First-principles data

YFe3 in #166, under biaxial strain of +1% in the (0001) plane by PET-OMat-S (machine-learned potential) → mean atomic volume 15.3 A^3/atom
LiAg2Al in #225 by DFT-LDA → average DOS within approximately ±0.2 eV of the Fermi level 0.261 states/eV per atom, average electron speed at the Fermi level 12.43 10⁵ m/s
titanium orthosilicate in #65, under biaxial strain of -1.5% in the (010) plane by PET-OMat-S (machine-learned potential) (remark: without LO-TO splitting) → maximum zone-center phonon frequency (no LO-TO splitting) 857 1/cm
Ca4BiAs in #107, 1.5 GPa by DFT (PBEsol) → minimum optical phonon frequency ω_min at the Γ point (imaginary modes negative) 72.74 1/cm
Co2MoVSb4 in #187 by PET-OMat-S (machine-learned potential) (remark: without LO-TO splitting) → maximum zone-center phonon frequency (no LO-TO splitting) 258 1/cm
HfTiVN3 in #156 by AM05 → average DOS within approximately ±0.2 eV of the Fermi level 0.474 states/eV per atom
Cd2SSe in #160, shear strain of +1.8% between the [11-20] and [0001] directions by Stillinger-Weber (force field) → ΔE vs. the undeformed cell 0.888 meV per atom, shearing stress 0.605 GPa
rutile NiF2 in P42/mnm, -0.8% uniaxial strain along [110] by PBEsol+U → calculated smallest direct gap 4.522 eV [experiment: unstrained NiF2 (P42/mnm): band gap = 9.0 eV]
Ba2PbSn3O9 in #123 by MACE-MPA-0 (machine-learned potential) → C44 79.27 GPa, ν_H 0.252, polycrystalline longitudinal elastic wave velocity v_l 5.687 km/s, polycrystalline shear wave velocity 3.274 km/s, Debye temperature from elastic constants 444.6 K
NaNbS2 in P63/mmc, +3% biaxial strain in the (10-10) plane, other dimensions held by HSE06@PBE → calculated band gap 0.82 eV
ThOs2 in #227 by DFT-LDA → average DOS within approximately ±0.2 eV of the Fermi level 0.862 states/eV per atom
KLaSn2O6 in #38 by SevenNet-0+D3(BJ) (machine-learned potential) → minimum optical phonon frequency ω_min at the Γ point (imaginary modes negative) 32.28 1/cm
TaMoCo6 in #123, 7.5 GPa by DFT (PBEsol) → average DOS within approximately ±0.2 eV of the Fermi level 0.901 states/eV per atom
KLiH2Se2 in P-4m2 by r2SCAN meta-GGA → electron effective mass 0.41 m_0
6H-carborundum in #186 by DFT-LDA (remark: doubtful: it includes the strain energy of another functional's geometry) → relative energy E_rel (reference: P3m1 structure) -729.0 meV per atom
InAl2P3 in #36, under biaxial strain of -2.25% in the (001) plane by CHGNet 0.3.0 (machine-learned potential) → mean atomic volume 21.9 A^3/atom
L10 NiFe, shear strain of +5.4% between the [110] and [001] directions by DFT-LDA → magnetic moment 1.60 Bohr magnetons per atom [experiment: unstrained Fe0.5Ni0.5 (alloy, Fm-3m): saturation moment per atom = 1.56 μB (single crystal, 300 K, disordered, volume magnetization)]
barium hafnium sulfide in #194 by DFT (PBE) → mean atomic volume 25.7 A^3/atom
FeCoNi2 in #8, under biaxial strain of +2% in the (001) plane by DFT-LDA → mean atomic volume 10.4 A^3/atom
Cu6S5Se in #156 by MACE-MPA-0 (machine-learned potential) (remark: without LO-TO splitting) → maximum zone-center phonon frequency (no LO-TO splitting) 303 1/cm
InLiMoO4 in #8 by DFT (PBEsol) (remark: doubtful) → electron effective mass 2.56 m_0
KLaNBr in #160, +1.6% (11-20) biaxial strain, out-of-plane dimension fixed by DFT (PBEsol) → minimum optical phonon frequency ω_min at the Γ point (imaginary modes negative) 65.80 1/cm, direction-averaged optical dielectric constant 4.865, long-wavelength index of refraction (isotropic average) 2.206
Ta3AlC in #221 by SevenNet-l3i5 (machine-learned potential) → polycrystalline longitudinal elastic wave velocity v_l 5.257 km/s, polycrystalline shear wave velocity 2.433 km/s, Debye temperature from elastic constants 327.3 K
tungstia in #221 by DFT (PBE) → mean atomic volume 14.1 A^3/atom [experiment: WO3 (P21/c): volume = 13.22 Å³/atom (diffraction)]
ZrSnGeSi3N8 in #160, +1.2% axial strain in the [0001] direction by r2SCAN meta-GGA → hole conductivity effective mass (directional harmonic mean) 0.435 m_0, ΔE vs. the undeformed cell 1.459 meV per atom, uniaxial tensile stress (negative in compression) 3.948 GPa
MoAg in #65 by PET-OMat-S (machine-learned potential) (remark: doubtful: it relaxed to a cell whose proportions differ from the given one's by over 8%) → incompressibility 163 GPa
NaCu3O2 in #166, 2.5 GPa by BLYP → hole conductivity effective mass (directional harmonic mean) 0.767 m_0
TaSbS5 in #107 by MACE-MPA-0 (machine-learned potential) → minimum optical phonon frequency ω_min at the Γ point (imaginary modes negative) -75.02 1/cm
yttrium monoaluminate in #167, under biaxial strain of +0.5% in the (0001) plane by DFT (PBEsol) → minimum optical phonon frequency ω_min at the Γ point (imaginary modes negative) 32.79 1/cm, direction-averaged optical dielectric constant 4.280, long-wavelength index of refraction (isotropic average) 2.069, linear birefringence (e-ray index minus o-ray index) -0.051 [experiment: unstrained YAlO3 (Pnma): refractive index = 1.95 (single crystal, at 370 nm, Ce-activated), size of the birefringence = 0.017 (single crystal, at 589 nm); unstrained YAlO3 (orthorhombic distorted perovskite (Pbnm), Pnma): electronic permittivity = 3.7 (single crystal, along c, 300 K, spectroscopic ellipsometry)]
SnSi3 in #160, same cell size and shape as GeSi3 by DFT (PBE) → incompressibility 113 GPa
SrTiO3 in P63/mmc by rigid-ion Morse (force field) (remark: without LO-TO splitting) → maximum zone-center phonon frequency (no LO-TO splitting) 871 1/cm [experiment: SrTiO3 (cubic perovskite, Pm-3m): highest zone-centre phonon = 546 cm⁻¹ (earlier experimental reports)]
HfSi2N4 in #160, -3% (11-20) biaxial strain, out-of-plane dimension fixed by GFN1-xTB (tight binding) → hole conductivity effective mass (directional harmonic mean) 1.798 m_0, ΔE vs. the undeformed cell 26.58 meV per atom, half-trace of the in-plane stress tensor (compression negative) -15.08 GPa